When Ca3WInAs5 in Pm is calculated with r²SCAN, the mass per unit volume is 5.21 g cm⁻³, the E_compound − E_competing phases is 141 meV atom⁻¹, the E_coh per atom is 3.83 eV atom⁻¹ and the N(E_F) is 0.15 per eV per atom.
When MgSc3GeN5 in No. 160 is calculated with r²SCAN, the mass per unit volume is 4.37 g cm⁻³, the E_compound − E_competing phases is 205 meV atom⁻¹ and the E_coh per atom is 5.56 eV atom⁻¹.
When NiFe2O4 in No. 51 is calculated with r2SCAN+U, the incompressibility is 191 GPa. Experimentally, NiFe2O4 (Fd-3m) has a bulk modulus of 198.2 GPa.
When TaOsAs in F-43m is calculated with r²SCAN, the formation energy per atom is -0.36 eV atom⁻¹.
When CrTiO4 in No. 82 is calculated with r2SCAN+U, the shear modulus is 112 GPa and the Young's modulus E is 286 GPa.
We ran r²SCAN on CaAl4As4S in No. 166 and found that its mass per unit volume is 3.72 g cm⁻³, its E_compound − E_competing phases is 305 meV atom⁻¹ and its E_coh per atom is 3.78 eV atom⁻¹.
We ran r2SCAN+rVV10 on Co2GaTaS6 in No. 141 and found that its average volume per atom is 17.4 Å3/atom.
When BiGaO3 in Pmc21 is calculated with HSE06, the theoretical smallest direct gap is 3.49 eV.
We ran r²SCAN on CaIrO3F in Pca21 and found that its largest local moment is 0.57 Bohr magnetons and its μ_0M is 0.00 T.
When Zr3MnRuZnO in No. 216 is calculated with a learned potential, on a structure that the potential relaxed and DFT didn't, the mean atomic volume of the structure optimised with a machine-learned potential and not with DFT is 15.37 Å3/atom, the MLIP formation energy (MLIP-relaxed structure, no DFT relaxation) is -1.068 eV atom⁻¹ and the machine-learned force field energy above the hull of competing phases (MLFF-optimised geometry, not optimised by DFT) is 79 meV atom⁻¹.
When GaN is calculated with HSE06, the theoretical smallest direct gap is 3.25 eV and the theoretical SOC-corrected band gap is 3.24 eV. As measured, GaN (P63mc) has a band gap of 3.4 eV (2H) and a band gap of 3.4 eV (wurtzite, optical).
When SrAg2SnO4 in No. 2 is calculated with r²SCAN, the mass per unit volume is 7.02 g cm⁻³, the E_compound − E_competing phases is 43 meV atom⁻¹ and the E_coh per atom is 4.33 eV atom⁻¹.